r²SCAN+rVV10 gives ZnC2O4 in P21/c a wavenumber of the softest optical phonon of 85 cm^-1, a highest zone-centre vibrational frequency including the LO shift of 1763 cm^-1, a total hyperbolic bandwidth of 442 cm^-1 and a lowest IR-active phonon frequency of 85 cm^-1.

PET-OMAD, anharmonic (SCPH), at 300 K, on a structure that the potential relaxed and DFT didn't gives cubic NaTaO3 in Pm-3m (temperature: 300) a mean atomic volume at 300 K by SCPH with a machine-learned force field (MLFF) of 12.24 Å3/atom. Experiment gives it a volume of 12.15 Å³/atom (diffraction).

r2SCAN meta-GGA predicts that Mg2NiH4 (magnesium nickel hydride) in P4_12_12 has an electron effective mass in the lightest direction of 0.54 m0, a largest principal value of the conduction-band effective mass tensor of 2.75 m0, an electron density-of-states effective mass of 1.21 m0, an energy of the next band above the CBM at the same k-point, relative to the CBM of 0.72 eV, a smallest vertical gap to the next band up among states near the conduction band edge of 0.20 eV and an abs(Ec↑ − Ec↓) of 0.00 eV.

r2SCAN meta-GGA predicts that PbB4O7 in Pmn21 has a heat of formation of -2.42 eV atom⁻¹. In experiments on PbB4O7 (Pmn21), the formation enthalpy is -2858 kJ/mol (298 K).

r²SCAN+rVV10 predicts that Na3Li2Bi4 in I4/mmm has a calculated density of 6.67 g/cc, a formation energy ΔEcp relative to the most competing phases of 20 meV atom⁻¹, an atomisation energy per atom of 2.29 eV atom⁻¹ and a density of states at the Fermi level of 0.25 per eV per atom.

r2SCAN meta-GGA gives Y3Zn11 in Immm a Fermi velocity of 5.29 10⁵ m/s.

r²SCAN+rVV10 gives RbAuCl2 in I4/mcm a calculated density of 5.10 g/cc, a formation energy ΔEcp relative to the most competing phases of 38 meV atom⁻¹ and an atomisation energy per atom of 3.14 eV atom⁻¹.

DFT (PBEsol) gives Hf3Tc3BeGe2 in P-62m a calculated density of 11.80 g/cc and a density of states at the Fermi level of 0.79 per eV per atom.

linear response in PBEsol gives La4Th in R-3m a λep of 1.20.

r²SCAN+rVV10 predicts that KLiBeF4 in R3 has a net spin moment of 0.00 μB/atom.

DFT (PBEsol) gives YbAuSb in P6_3mc a heat of formation of -0.81 eV atom⁻¹.

r²SCAN+U gives CdNiF6 in R-3 a volume per atom of 10.9 Å3/atom.